First-principles data

crystal; space group; method; result; lab value
strontium palladium hydride Sr2PdH4; I4/mmm; PET-MAD-S 1.6 (machine-learned potential); "shear modulus (Hill average) 21.31 GPa; Young's modulus (Hill average) 53.83 GPa; elastic constant C11 84.88 GPa; elastic constant C12 10.79 GPa; elastic constant C13 19.01 GPa; elastic constant C33 73.33 GPa"; -
ordered Ga0.6In0.4Bi; I-4m2; PET-OMAD-S (machine-learned potential); "shear modulus (Hill average) 15.29 GPa; Young's modulus (Hill average) 40.38 GPa; elastic constant C11 60.69 GPa; elastic constant C12 20.06 GPa; elastic constant C13 31.28 GPa; elastic constant C33 50.49 GPa"; -
nickel monoaluminide (NiAl); P213; PET-OMAD-S (machine-learned potential); "shear modulus (Hill average) 78.56 GPa; Young's modulus (Hill average) 201.3 GPa; elastic constant C11 279.8 GPa; elastic constant C12 90.29 GPa; elastic constant C44 69.30 GPa; Poisson's ratio (Hill average) 0.281"; "NiAl (Pm-3m): shear modulus = 70 GPa (single crystal, aggregate average of measured single-crystal constants); NiAl (Pm-3m): Young's modulus = 183.1 GPa (ultrasonic pulse-echo), Poisson's ratio = 0.313 (298 K)"
Sr2Ca4P3At3; C2/m; PET-MAD-S 1.6+D3(BJ) (machine-learned potential); "shear modulus (Hill average) 17.48 GPa; Young's modulus (Hill average) 43.94 GPa; highest zone-centre vibration of the computed cell 271.6 cm⁻¹; energy of mixing from Sr2PAt and Ca2PAt in the R-3m structure 5.706 meV/atom; Poisson's ratio (Hill average) 0.257; longitudinal speed of sound in a polycrystal 3.430 km/s"; -
Pb3CdSe4; C2/m; PET-OMAD-S (machine-learned potential); "shear modulus (Hill average) 22.13 GPa; Young's modulus (Hill average) 58.21 GPa; Poisson's ratio (Hill average) 0.315; longitudinal speed of sound in a polycrystal 3.172 km/s; transverse speed of sound in a polycrystal 1.649 km/s; elastic Debye temperature 183.6 K"; -
manganese beryllium zinc oxide MnBeZn2O4; I-42m; GGA-PBEsol; "shear modulus (Hill average) 50.86 GPa; Young's modulus (Hill average) 137.6 GPa; elastic constant C11 208.3 GPa; elastic constant C12 139.0 GPa; elastic constant C13 133.7 GPa; elastic constant C33 177.2 GPa"; -
Ba2HgSOBr2; Cm; SevenNet-0 (machine-learned potential); "shear modulus (Hill average) 9.50 GPa; Young's modulus (Hill average) 25.09 GPa; highest zone-centre vibration of the computed cell 478.9 cm⁻¹; Poisson's ratio (Hill average) 0.320; longitudinal speed of sound in a polycrystal 2.685 km/s; transverse speed of sound in a polycrystal 1.382 km/s"; -
WNbSiN; Pmm2; PET-MAD-S 1.6 (machine-learned potential); "shear modulus (Hill average) 125.8 GPa; Young's modulus (Hill average) 320.9 GPa; Poisson's ratio (Hill average) 0.276; longitudinal speed of sound in a polycrystal 6.383 km/s; transverse speed of sound in a polycrystal 3.551 km/s; elastic Debye temperature 497.3 K"; -
lithium yttrium palladium silicide LiYPdSi; F-43m; SevenNet-0 (machine-learned potential); "shear modulus (Hill average) 10.13 GPa; Young's modulus (Hill average) 29.28 GPa; elastic constant C11 94.20 GPa; elastic constant C12 86.79 GPa; elastic constant C44 19.31 GPa; Poisson's ratio (Hill average) 0.445"; -
Ti3MoSi2Ge2; Pmm2; PET-OMAD-S (machine-learned potential); "shear modulus (Hill average) 58.87 GPa; Young's modulus (Hill average) 155.3 GPa; Poisson's ratio (Hill average) 0.319; longitudinal speed of sound in a polycrystal 6.027 km/s; transverse speed of sound in a polycrystal 3.104 km/s; elastic Debye temperature 419.8 K"; -
cesium lead antimonide Cs2PbSb2; Ibam; GGA-PBEsol; "shear modulus (Hill average) 3.81 GPa; Young's modulus (Hill average) 10.45 GPa; highest zone-centre vibration of the computed cell 148.3 cm⁻¹; Poisson's ratio (Hill average) 0.370; longitudinal speed of sound in a polycrystal 1.913 km/s; transverse speed of sound in a polycrystal 0.870 km/s"; -
Sn2Ge4Si3C3; Cm; PET-OMat-S (machine-learned potential); "shear modulus (Hill average) 46.28 GPa; Young's modulus (Hill average) 117.2 GPa; highest zone-centre vibration of the computed cell 581.1 cm⁻¹; energy of mixing from Ge2SiC and Sn2SiC in the P3m1 structure 9.451 meV/atom; Poisson's ratio (Hill average) 0.266; Vickers hardness (empirical estimate) 6.989 GPa"; -
V4GaC2As; P-6m2; PET-OMAD-S (machine-learned potential); "shear modulus (Hill average) 111.1 GPa; Young's modulus (Hill average) 276.9 GPa; elastic constant C11 301.1 GPa; elastic constant C12 100.2 GPa; elastic constant C13 134.7 GPa; elastic constant C33 293.6 GPa"; -
MgHg5S5Se; Cm; GGA-PBEsol; "shear modulus (Hill average) 15.39 GPa; Young's modulus (Hill average) 42.39 GPa; highest zone-centre vibration of the computed cell 331.9 cm⁻¹; Poisson's ratio (Hill average) 0.377; longitudinal speed of sound in a polycrystal 3.368 km/s; transverse speed of sound in a polycrystal 1.494 km/s"; -
zirconium tungsten carbide Zr2W2C3; R-3m; PET-OMat-S (machine-learned potential); "shear modulus (Hill average) 107.5 GPa; Young's modulus (Hill average) 281.6 GPa; elastic constant C11 434.6 GPa; elastic constant C12 118.6 GPa; elastic constant C13 168.8 GPa; elastic constant C33 440.4 GPa"; -
HfPt2Au; I4/mmm; PET-MAD-S 1.6 (machine-learned potential); "shear modulus (Hill average) 78.19 GPa; Young's modulus (Hill average) 205.3 GPa; elastic constant C11 254.1 GPa; elastic constant C12 150.3 GPa; elastic constant C13 141.4 GPa; elastic constant C33 270.4 GPa"; -
intermetallic Y2Zn6Ga; P-3m1; PET-MAD-S 1.6 (machine-learned potential); "shear modulus (Hill average) 25.62 GPa; Young's modulus (Hill average) 68.78 GPa; elastic constant C11 101.9 GPa; elastic constant C12 53.60 GPa; elastic constant C13 58.12 GPa; elastic constant C33 112.4 GPa"; -
Sr2CaRuSe6; I4/m; SevenNet-0 (machine-learned potential); "shear modulus (Hill average) 13.57 GPa; Young's modulus (Hill average) 37.34 GPa; elastic constant C11 69.91 GPa; elastic constant C12 50.98 GPa; elastic constant C13 30.46 GPa; elastic constant C33 86.86 GPa"; -
Hf3ZrCN3; Pm-3m; PET-OMat-S (machine-learned potential); "shear modulus (Hill average) 155.9 GPa; Young's modulus (Hill average) 386.6 GPa; elastic constant C11 518.5 GPa; elastic constant C12 112.1 GPa; elastic constant C44 130.5 GPa; Poisson's ratio (Hill average) 0.240"; -
ordered MgTe0.75S0.25; P-43m; PET-MAD-S 1.6 (machine-learned potential); "shear modulus (Hill average) 15.23 GPa; Young's modulus (Hill average) 40.54 GPa; highest zone-centre vibration of the computed cell 297.6 cm⁻¹; energy of mixing from MgTe and MgS in the F-43m structure 30.78 meV/atom; Poisson's ratio (Hill average) 0.331; longitudinal speed of sound in a polycrystal 4.164 km/s"; -
CuAgZnGeS4; I-4; LDA; "shear modulus (Hill average) 29.97 GPa; Young's modulus (Hill average) 80.49 GPa; elastic constant C11 108.8 GPa; elastic constant C12 71.92 GPa; elastic constant C13 73.28 GPa"; -
SrPb2O2I2; C2/m; rVV10; "shear modulus (Hill average) 12.88 GPa; Young's modulus (Hill average) 33.49 GPa; Poisson's ratio (Hill average) 0.300; longitudinal speed of sound in a polycrystal 2.637 km/s; transverse speed of sound in a polycrystal 1.411 km/s"; -
CsSeO4; P-1; GGA-PBEsol; "shear modulus (Hill average) 5.65 GPa; Young's modulus (Hill average) 14.30 GPa; Poisson's ratio (Hill average) 0.264; longitudinal speed of sound in a polycrystal 2.167 km/s; transverse speed of sound in a polycrystal 1.226 km/s"; -
Pb3SSe2; C2/c; LDA; "shear modulus (Hill average) 34.94 GPa; Young's modulus (Hill average) 87.96 GPa; Poisson's ratio (Hill average) 0.259; longitudinal speed of sound in a polycrystal 3.538 km/s; transverse speed of sound in a polycrystal 2.019 km/s; elastic Debye temperature 224.9 K"; -
Ga5AlAs4Sb2; P3m1; GGA-PBEsol; "shear modulus (Hill average) 34.67 GPa; Young's modulus (Hill average) 87.48 GPa; elastic constant C11 111.1 GPa; elastic constant C12 43.81 GPa; elastic constant C13 27.18 GPa; elastic constant C33 132.3 GPa"; -
yttrium scandium phosphide YSc3P4; Pm-3m; r²SCAN; "shear modulus (Hill average) 67.94 GPa; Young's modulus (Hill average) 165.5 GPa; highest zone-centre vibration of the computed cell 348.3 cm⁻¹; energy of mixing from ScP and YP in the Fm-3m structure 41.73 meV/atom; Poisson's ratio (Hill average) 0.218; longitudinal speed of sound in a polycrystal 7.217 km/s"; -
Na5CuO2Te; P4/mmm; PET-MAD-S 1.6 (machine-learned potential); "shear modulus (Hill average) 17.58 GPa; Young's modulus (Hill average) 44.93 GPa; elastic constant C11 68.95 GPa; elastic constant C12 7.55 GPa; elastic constant C13 20.42 GPa; elastic constant C33 69.69 GPa"; -
LaScAl2; Fm-3m; PET-OMAD-S (machine-learned potential); "shear modulus (Hill average) 24.67 GPa; Young's modulus (Hill average) 65.36 GPa; elastic constant C11 70.60 GPa; elastic constant C12 58.01 GPa; elastic constant C44 55.60 GPa; Poisson's ratio (Hill average) 0.325"; -
In4Ga3P3As4; R3m; GGA-PBEsol; "shear modulus (Hill average) 33.75 GPa; Young's modulus (Hill average) 86.23 GPa; elastic constant C11 113.5 GPa; elastic constant C12 41.81 GPa; elastic constant C13 35.57 GPa; elastic constant C33 128.3 GPa"; -
thallium cadmium rhodium fluoride TlCdRhF6; P312; GGA-PBEsol; "shear modulus (Hill average) 10.86 GPa; Young's modulus (Hill average) 29.42 GPa; elastic constant C11 62.83 GPa; elastic constant C12 41.06 GPa; elastic constant C13 24.46 GPa"; -
In7NAs6; R3m; PET-OMat-S (machine-learned potential); "shear modulus (Hill average) 24.11 GPa; Young's modulus (Hill average) 62.63 GPa; elastic constant C11 84.35 GPa; elastic constant C12 37.59 GPa; elastic constant C13 29.78 GPa; elastic constant C33 105.0 GPa"; -
lead cadmium tin telluride PbCdSn2Te4; Pmmm; GGA-PBEsol; "shear modulus (Hill average) 24.11 GPa; Young's modulus (Hill average) 62.00 GPa; highest zone-centre vibration of the computed cell 115.8 cm⁻¹; Poisson's ratio (Hill average) 0.286; longitudinal speed of sound in a polycrystal 3.330 km/s; transverse speed of sound in a polycrystal 1.824 km/s"; -